Calculated properties

Au2HPS4 (space group P1), +1% biaxial strain in the (001) plane
functional: HSE06
theoretical minimum direct band gap: 3.224 eV

CdF4Sr (space group I4_1/a)
functional: HSE06
theoretical minimum direct band gap: 6.545 eV
harmonic mean of the directional hole effective masses: 5.099 m0
elastic modulus C11: 99.34 GPa
elastic modulus C12: 40.24 GPa
elastic modulus C13: 17.24 GPa
elastic modulus C33: 74.06 GPa

ordered Mg0.2Zn0.8S0.6Te0.4 (space group Imm2), -1% uniaxial strain along [100]
functional: r2SCAN
theoretical minimum direct band gap: 1.579 eV

Y3CuS6 (space group P-1)
functional: B3LYP
theoretical minimum direct band gap: 1.282 eV

LaN2OTa (space group Fmm2)
functional: B3PW91
theoretical minimum direct band gap: 2.946 eV
experiment: LaN2OTa (alloy, Imma): band gap = 2.0 eV (optical measurement)

Cl6InMgRb (space group P312)
functional: DD-PBE0
theoretical minimum direct band gap: 7.316 eV

Ca2Cl6InK (space group R3)
functional: DD-r2SCANH
theoretical minimum direct band gap: 6.150 eV

MgPb2Se6Sn3 (space group C2/m)
functional: HSE06
theoretical minimum direct band gap: 0.878 eV

AsCaMg2N (space group P4/mmm)
functional: N12-SX
theoretical minimum direct band gap: 0.656 eV

ordered AuGaSe1.5S0.5 (space group Pm)
functional: DSH
theoretical minimum direct band gap: 2.664 eV

ordered AcLuTe2.5S0.5 (space group Cm)
functional: r2SCANh
theoretical minimum direct band gap: 1.498 eV

GaSe (gallium monoselenide) (space group Pnnm)
functional: TPSS
theoretical minimum direct band gap: 1.663 eV
experiment: GaSe (ε, P-6m2): smallest direct gap = 2.13 eV (single crystal, 4.2 K, magneto-optical absorption)

ordered Mg0.25Zn0.75Se0.25S0.25Te0.5 (space group Pm)
functional: HSE06
theoretical minimum direct band gap: 1.934 eV

MgCdZnTe3 (space group R3m)
functional: GW (G0W0@r2SCAN)
theoretical minimum direct band gap: 2.231 eV

AuAlS2 (space group R-3m)
functional: rMGGAC
theoretical minimum direct band gap: 2.542 eV

Cu2S3Si (space group Imm2)
functional: HSE06
theoretical minimum direct band gap: 1.172 eV
experiment: Cu2S3Si (Cc): band gap = 2.56 eV (powder)

IrKS2 (space group P-3m1)
functional: HSE12
theoretical minimum direct band gap: 2.943 eV

As2BaNa4 (space group R-3m)
functional: GW (G0W0@PBEsol)
theoretical minimum direct band gap: 1.226 eV

GaKSn (space group P6_3/mmc)
functional: r2SCAN
theoretical minimum direct band gap: 0.184 eV

CdPb6STe6 (space group R3m), +0.75% biaxial strain in the (0001) plane
functional: HSE06
theoretical minimum direct band gap: 1.023 eV
strain-induced change in total energy: 0.766 meV per atom
mean biaxial stress (tension positive): 0.500 GPa

RbMgSb (space group P4/nmm), at 0.5 GPa
functional: HSE06
theoretical minimum direct band gap: 1.728 eV

3R-molybdenum(IV) telluride (space group R3m)
functional: HSE06
theoretical minimum direct band gap: 1.489 eV
experiment: MoTe2 (P63/mmc): smallest direct gap = 1.03 eV (room-temperature photoluminescence)

ordered K0.5Na0.5CuSe (space group P-3m1), -1% biaxial strain in the (0001) plane
functional: HSE06
theoretical minimum direct band gap: 1.223 eV
strain-induced change in total energy: 2.012 meV per atom
mean biaxial stress (tension positive): -1.468 GPa

TlYS2 (space group R3m), on the lattice of CsYS2
functional: LDA
theoretical minimum direct band gap: 2.458 eV

LiTaIrIn (space group F-43m), on the lattice of LiTaIrAl
functional: r2SCAN50
theoretical minimum direct band gap: 4.197 eV

HgS2Sn (space group R-3m)
functional: HSE06
remark: doubtful: it relaxed to a cell whose proportions differ from the given one's by over 8%
theoretical minimum direct band gap: 0.999 eV
harmonic mean of the directional hole effective masses: 0.633 m0

IrNaTe2 (space group P6_3/mmc), -0.75% biaxial strain in the (0001) plane
functional: HSE06
theoretical minimum direct band gap: 1.393 eV
strain-induced change in total energy: 1.301 meV per atom
mean biaxial stress (tension positive): -1.076 GPa

Ba2ZrSnO6 (space group Fm-3m), at 6 GPa
functional: PBEsol
theoretical minimum direct band gap: 4.575 eV
experiment: BaZr0.5Sn0.5O3 (alloy, Pm-3m) at ambient pressure: band gap = 4.2 eV (UV-vis diffuse reflectance at room temperature)

ordered BaSe0.25Te0.75 (space group Cmmm), +1.6% biaxial strain in the (001) plane, other dimensions held
functional: PBEsol
theoretical minimum direct band gap: 1.505 eV

Li2BaS2 (space group P-3m1)
functional: HSE06
theoretical minimum direct band gap: 4.075 eV

ordered Mg0.5Cd0.25Zn0.25Se (space group P-42m)
functional: PBEsol
theoretical minimum direct band gap: 1.563 eV

AgCdInSe3 (space group Cm)
functional: evGW0@r2SCAN
theoretical minimum direct band gap: 0.497 eV